magnesium tantalum oxide (MgTa2O6) (space group P42/mnm, tetragonal) by PBE+D3 (remark: of the electrons alone, at long wavelengths) => refractive index 2.25, refractive index anisotropy (Δn) 0.104 [measured: refractive index = 2.18 (along c, direct focusing in a polarizing microscope)]
rutile MnF2 (space group P42/mnm) by B3LYP => calculated Eg 4.90 eV [measured: band gap = 9.0 eV (rutile)]
perovskite KNiF3 by BLYP => m_spin(Ni) 1.56 μB [measured: ordered moment = 1.9 μB (perovskite, for Ni, neutron diffraction)]
Mo-Pt compound MoPt (space group Pmma, orthorhombic) by r²SCAN => E_f -0.35 eV atom⁻¹
Sb2O5 (space group C2/c, monoclinic) by BLYP => volume per atom 12.6 Å³/atom [measured: volume = 11.37 Å³/atom (diffraction)]
omeiite (OsAs2) (space group Pnnm), on the r2SCAN structure by QSGW => calculated Eg 1.14 eV [measured: optical gap = 0.9 eV (at 300 K, by optical reflection, on a polycrystal)]
CaAl4O7 (space group C2/c) by HSE => volume per atom 12.4 Å³/atom [measured: volume = 12.42 Å³/atom (295 K, diffraction)]
cubic TiBr4 by r2SCAN0 => E_f -1.45 eV atom⁻¹ [measured: formation enthalpy = -619 kJ/mol (cubic)]
α-BiB3O6 (space group C2) by revTPSS => lattice constant a 6.951 Å, length of lattice vector b 5.360 Å, c-axis length 6.613 Å, ∠(a, c) 105.26 ° [measured: a = 7.116, b = 4.993, c = 6.508 Å (monoclinic, crystal structure from earlier work, on the paper's own axes)]
LiYF4 (space group I41/a) by r2SCAN+D4 => elastic stiffness constant C33 174 GPa, elastic stiffness constant C44 41.1 GPa, elastic stiffness constant C66 23.4 GPa [measured: C33 = 156 GPa (tetragonal, single crystal, 298 K), C44 = 40.9 GPa (tetragonal, single crystal, 298 K), C66 = 17.7 GPa (single crystal)]
Tl6SI4 (space group P4/mnc, tetragonal), on the r2SCAN+rVV10 structure by PBEsol with ACBN0's U's => calculated Eg 1.66 eV [measured: band gap = 2.04 eV (direct)]
Sc-Co compound Sc2Co (space group I4/mcm, tetragonal) by vdW-DF-cx => E_f -0.26 eV atom⁻¹ [measured: formation enthalpy = -80.2 kJ/mol (give or take 0.02, by direct synthesis calorimetry)]
SrIn2As2 (space group P63/mmc) by LDA => shear modulus (isotropic average) 32.5 GPa, polycrystalline elastic modulus E 81.2 GPa, isotropic Poisson's ratio 0.248, elastic stiffness constant C11 99.8 GPa, elastic stiffness constant C12 30.9 GPa, elastic stiffness constant C13 32.2 GPa
diamond-cubic Ge (space group Fd-3m, cubic), on the r2SCAN structure by DD-RSH-CAM with spin-orbit coupling => calculated Eg 0.59 eV
C15 HfCo2 (space group Fd-3m, cubic) by r2SCAN0 (remark: in its own antiferromagnetic order) => net spin moment 0.00 Bohr magnetons per atom
cobalt silicide (Co2Si) (space group Pnma, orthorhombic) by PET-OMat (a learned potential that was trained on PBE), at its own relaxed structure and not DFT's => volume per atom 10.7 Å³/atom [measured: volume = 10.89 Å³/atom (diffraction)]
Rh (space group Fm-3m) by r²SCAN => bulk elastic modulus 284 GPa [measured: bulk modulus = 270.4 GPa (measurement temperature between 1 and 300 K)]
barium nickel fluoride (BaNiF4) (space group Cmc21, orthorhombic) by r2SCAN+D4 (remark: in its own antiferromagnetic order) => net spin moment 0.00 Bohr magnetons per atom
fcc Cs by r2SCAN+rVV10 => E_coh 0.78 eV atom⁻¹ [measured: Cs (Im-3m): cohesive energy = 79 kJ/mol (atomisation enthalpy)]
zircon LuVO4 by HSE06+D3 => E_f -3.09 eV atom⁻¹
Ce-Ni compound Ce7Ni3 (space group P63mc, hexagonal) by vdW-DF-cx (remark: it relaxed far from the starting structure) => net spin moment 0.00 Bohr magnetons per atom
2H-SnS2 by r2SCAN+D4 => static relative permittivity 13.0 [measured: static permittivity = 6.2 (along c, infrared reflectivity)]
D023 ZrAl3 by GGA-PBEsol => E_f -0.50 eV atom⁻¹ [measured: formation enthalpy = -196 kJ/mol (Knudsen effusion)]
nickel silicide (Ni2Si) (space group Pnma, orthorhombic) by PBE+D3 => volume per atom 10.6 Å³/atom [measured: volume = 10.92 Å³/atom (diffraction)]